First-principles data

thallium(I) orthoborate (Tl3BO3) (space group P63/m, #176)
functional: DFT (r2SCAN)
energy above the convex hull: 0.0 meV atom⁻¹
atomisation energy per atom: 4.45 eV/atom
ρ: 7.94 g cm⁻³
DFT+SOC formation energy: -1.396 eV/atom

Ag2CdSnS4 (space group I-42m)
functional: HSE06 + SOC
undoped thermopower S at 900 K with relaxation time inversely proportional to the DOS: -724 μV K⁻¹

AlMgNO (space group Pca21, #29)
functional: DFT (r2SCAN)
remark: signs depend on the cell's orientation
lattice contribution to the linear electro-optic coefficient r33: -1.74 pm/V
lattice contribution to the linear electro-optic coefficient r23: 0.84 pm/V
lattice contribution to the linear electro-optic coefficient r13: 0.92 pm/V
lattice contribution to the linear electro-optic coefficient r42: 0.64 pm/V
lattice contribution to the linear electro-optic coefficient r51: 0.66 pm/V

AlB4BiGa2O12 (space group C2, #5)
functional: DFT (r2SCAN)
maximum thickness-shear-mode (TSM) coupling coefficient k²: 3.1 %
maximum e31,f of a clamped film: 0.79 C m⁻²
maximum harvesting FOM (e31,f)²/(ε_0ε_r): 5.8 GPa

ClGdO3Se (space group Pnma, #62), at a temperature of 300 K
functional: DFT (r2SCAN)
cutoff frequency for 50% of the phonon heat transport: 42 cm⁻¹
cutoff frequency for 90% of the phonon heat transport: 154 cm⁻¹

BaUSi2O8 (space group Cmcm), holes
functional: HSE06 + SOC
remark: The holes are so heavy that they may hop rather than move in bands, which the calculation assumes
thermopower at 300 K for a doping level of 1e+18 cm⁻³: 744 μV K⁻¹
thermopower at 300 K for a doping level of 1e+19 cm⁻³: 545 μV K⁻¹
thermopower at 300 K for a doping level of 1e+20 cm⁻³: 346 μV K⁻¹
thermopower at 300 K for a doping level of 1e+21 cm⁻³: 148 μV K⁻¹

BeZnSi2P4 (space group I-4)
functional: DFT (r2SCAN)
remark: signs depend on the cell's orientation
lattice contribution to the linear electro-optic coefficient r63: -0.20 pm/V
lattice contribution to the linear electro-optic coefficient r41: -0.19 pm/V
lattice contribution to the linear electro-optic coefficient r51: -0.01 pm/V
lattice contribution to the linear electro-optic coefficient r13: -0.04 pm/V

CaF8HfLi2 (space group I-4, #82)
functional: DFT (r2SCAN)
elastic modulus c16: 11.9 GPa

aluminum thiophosphate (AlPS4) (space group P-42c, #112), P 2p3/2 core level
functional: hybrid DFT (HSE06)
core-level-to-VBM binding energy difference: 130.92 eV

Bi2IO4Sm (space group P4/mmm, #123)
functional: DFT (r2SCAN)
mean on-site interatomic force constant (IFC) for Sm: 187 N/m
mean on-site interatomic force constant (IFC) for Bi: 194 N/m
mean on-site interatomic force constant (IFC) for O: 142 N/m
mean on-site interatomic force constant (IFC) for I: 41 N/m

FeTeZr (space group F-43m, #216)
functional: DFT (r2SCAN)
maximum thickness-shear-mode (TSM) coupling coefficient k²: 1.5 %
maximum e31,f of a clamped film: 0.72 C m⁻²
maximum harvesting FOM (e31,f)²/(ε_0ε_r): 1.7 GPa

Ba4Ga4Se12Sn (space group P-421c, #114)
functional: r²SCAN+rVV10
one-dimensional rms displacement of Ba atoms at 0 K: 0.043 Å
one-dimensional rms displacement of Ga atoms at 0 K: 0.044 Å
one-dimensional rms displacement of Sn atoms at 0 K: 0.040 Å
one-dimensional rms displacement of Se atoms at 0 K: 0.046 Å

CuPd3Y4 (space group Pmm2, #25)
functional: DFT (r2SCAN)
Drude plasma energy: 4.1 eV
rms electron speed at EF: 0.47 ×10⁶ m/s
ħω_ln: 11 meV
root-mean-square phonon energy ħω_2 weighted by electron–phonon coupling: 14 meV
EPC constant λ × second moment of the phonon energy ⟨ω²⟩: 57 meV²
phonon energy at which the cumulative electron-phonon coupling λ(ω) reaches half its total: 13 meV

NaSnN (space group P63mc), at 600 K
functional: r²SCAN+rVV10
median mean free path Λ of thermal energy carriers: 20 nm
median group velocity of heat-carrying phonons: 2.8 km/s
median lifetime of heat-carrying phonons: 6.1 ps

K2TiF6 (space group P63mc), electrons
functional: HSE06 + SOC
remark: The electrons are so heavy that they may hop rather than move in bands, which the calculation assumes
thermopower at 300 K for a doping level of 1e+18 cm⁻³: -910 μV K⁻¹
thermopower at 300 K for a doping level of 1e+19 cm⁻³: -711 μV K⁻¹
thermopower at 300 K for a doping level of 1e+20 cm⁻³: -513 μV K⁻¹
thermopower at 300 K for a doping level of 1e+21 cm⁻³: -313 μV K⁻¹

Ga2MgTe4 (space group I-4, #82), CB electrons
functional: HSE06 + SOC
thermopower at 900 K for a doping level of 1e+18 cm⁻³: -658 μV K⁻¹
thermopower at 900 K for a doping level of 1e+19 cm⁻³: -461 μV K⁻¹
thermopower at 900 K for a doping level of 1e+20 cm⁻³: -275 μV K⁻¹
thermopower at 900 K for a doping level of 1e+21 cm⁻³: -130 μV K⁻¹

BN3Sr3 (space group P4/mmm, #123), at a temperature of 600 K
functional: DFT (r2SCAN)
cubic anharmonicity of the forces at classical thermal amplitudes as a percentage of the harmonic term: 25
four-phonon percentage of the total scattering rate of heat-carrying phonons: 23
percent of lattice heat conduction due to interband phonon tunneling: 12

CaCuSe3Y (space group Cmcm, #63)
functional: HSE06 + SOC
Seebeck coefficient α at 900 K without doping: -203 μV K⁻¹

Ba2GaO5Sc (space group Imma, #74), at a temperature of 300 K
functional: DFT (r2SCAN)
κph ∥ a: 3.9 W/(m K)
phonon thermal conductivity along b: 2.4 W/(m K)
κL,c: 3.2 W/(m K)

hexagonal antiperovskite Ba3BiN, at a temperature of 300 K
functional: r²SCAN+rVV10
frequency ω at which the normalized cumulative κL of 100 nm grains reaches 50%: 47 cm⁻¹
frequency ω at which the normalized cumulative κL of 100 nm grains reaches 90%: 253 cm⁻¹

4H-aluminum nitride (space group P63mc, #186)
functional: DFT (r2SCAN)
remark: signs depend on the cell's orientation
electronic contribution to the Pockels coefficient r33: -0.46 pm/V
electronic contribution to the Pockels coefficient r13: -0.02 pm/V
electronic contribution to the Pockels coefficient r51: -0.02 pm/V

CaMgS8Sc4 (space group R3m, #160)
functional: DFT (r2SCAN)
electron Fröhlich parameter αe: 1.72
Eb (electron polaron): 78 meV
polaronic electron mass: 1.2 m₀
average LO phonon energy: 45 meV

farringtonite Mg3(PO4)2 (space group P21/c)
functional: DFT (r2SCAN)
linear thermal expansion coefficient αa at 300 K: 1.3 ppm/K
axial thermal expansivity (1/b)(db/dT) at 300 K: 14.2 ppm/K
αc(300 K): 4.3 ppm/K
measured: linear thermal expansion coefficient 7.97 10⁻⁶/K (farringtonite, Mg3(PO4)2-I, 293 K, high-temperature powder XRD)

CN (space group Pnnm, #58)
functional: DFT (r2SCAN)
phonon cut-off frequency ν_max: 1414 cm⁻¹
zone-center wavenumber νLO of the highest longitudinal mode: 1413 cm⁻¹
first moment of the normalized phonon density of states: 894 cm⁻¹
Debye temperature from the mean phonon frequency: 1715 K
largest gap in the vibrational density of states (VDOS): 0 cm⁻¹
zero-point vibrational energy: 166.2 meV atom⁻¹

CrLa2O6 (space group C2/c, #15)
functional: DFT (r2SCAN)
mean on-site interatomic force constant (IFC) for La: 175 N/m
mean on-site interatomic force constant (IFC) for Cr: 1004 N/m
mean on-site interatomic force constant (IFC) for O: 214 N/m

As2LaP (space group Pm, #6)
functional: r²SCAN + SOC
remark: The undoped crystal's own electrons and holes change the coefficient by 10 μV/K or more up to 10¹⁹ per cm³ at 300 K, up to 10²⁰ at 600 K and up to 10²¹ at 900 K, and the second set's often at heavier doping and lower temperature too. Those values, of which some even have their sign reversed, hang on the overlap, and on giving electrons and holes the same relaxation time. r2SCAN can close a real gap. HSE06 gives these bands no gap
ratio of electrical conductivity to relaxation time at 300 K without doping: 2.7 ×10¹⁸ per Ω m s
ratio of electrical conductivity to relaxation time at 600 K without doping: 7.8 ×10¹⁸ per Ω m s
ratio of electrical conductivity to relaxation time at 900 K without doping: 15 ×10¹⁸ per Ω m s

InGa2AlO6 (space group C2/c)
functional: DFT (r2SCAN)
percent change in lattice parameter a per 1% change in volume: 0.43
axial strain εb (%) at a volume strain of 1%: 0.38
percent c-axis strain at 1% volumetric strain: 0.21

MnNd4OSe6 (space group P63mc, #186)
functional: DFT (r2SCAN)
F_vib(50 K): 26 meV atom⁻¹
F_vib(100 K): 20 meV atom⁻¹
F_vib(200 K): -4 meV atom⁻¹
F_vib(298 K): -39 meV atom⁻¹
F_vib(600 K): -190 meV atom⁻¹
F_vib(1000 K): -450 meV atom⁻¹

Al6C3N2 (space group R-3m, #166)
functional: r²SCAN + SOC
remark: The undoped crystal's own electrons and holes change the coefficient by 10 μV/K or more up to 10²⁰ per cm³ at 300 K, up to 10²¹ at 600 K and up to 10²¹ at 900 K, and the second set's often at heavier doping and lower temperature too. Those values, of which some even have their sign reversed, hang on the gap, and on giving electrons and holes the same relaxation time. r2SCAN can close a real gap. HSE06 gives these bands a gap of 0.40 eV
Seebeck coefficient α at 300 K without doping: -91 μV K⁻¹
Seebeck coefficient α at 600 K without doping: -81 μV K⁻¹
Seebeck coefficient α at 900 K without doping: -75 μV K⁻¹

RbAuTe (space group Pmma), electrons
functional: r²SCAN + SOC
remark: The undoped crystal's own electrons and holes change the coefficient by 10 μV/K or more up to 10¹⁸ per cm³ at 900 K, and the second set's often at heavier doping and lower temperature too. Those values hang on the gap, and on giving electrons and holes the same relaxation time. r2SCAN usually makes a gap too narrow. HSE06 gives these bands a gap of 1.40 eV
thermopower at 300 K for a doping level of 1e+18 cm⁻³: -416 μV K⁻¹
thermopower at 300 K for a doping level of 1e+19 cm⁻³: -222 μV K⁻¹
thermopower at 300 K for a doping level of 1e+20 cm⁻³: -69 μV K⁻¹

C12H22CaO14 (space group C2), electrons
functional: HSE06 + SOC
thermopower at 600 K for a doping level of 1e+18 cm⁻³: -725 μV K⁻¹
thermopower at 600 K for a doping level of 1e+19 cm⁻³: -527 μV K⁻¹
thermopower at 600 K for a doping level of 1e+20 cm⁻³: -328 μV K⁻¹
thermopower at 600 K for a doping level of 1e+21 cm⁻³: -130 μV K⁻¹

IrNiO6Sr2 (space group P1, #1)
functional: r²SCAN+U and PBEsol+U
remark: signs depend on the cell's orientation
piezoelectric polarisation per unit strain, e11: -0.03 C m⁻²
piezoelectric polarisation per unit strain, e12: -0.12 C m⁻²
piezoelectric polarisation per unit strain, e13: 0.03 C m⁻²
piezoelectric polarisation per unit strain, e14: 0.08 C m⁻²
piezoelectric polarisation per unit strain, e15: -0.42 C m⁻²
piezoelectric polarisation per unit strain, e16: 0.18 C m⁻²